Computed values

Within PBEsol, elpasolite (dipotassium sodium aluminum hexafluoride) (biaxially strained by +1% in the (111) plane) (remark: without LO-TO splitting) is found to have a highest phonon wavenumber at q = 0 (without LO–TO splitting) of 568 cm⁻¹. In the lab, unstrained K2NaAlF6 (Fm-3m) shows a highest zone-centre phonon of 590 cm⁻¹ (infrared band). B2 RuAl (space group Pm-3m) was studied in PBE, where its density of states within about 0.2 eV of the Fermi energy equals 0.812 states/eV per atom and its average v_F equals 5.462 10⁵ m/s.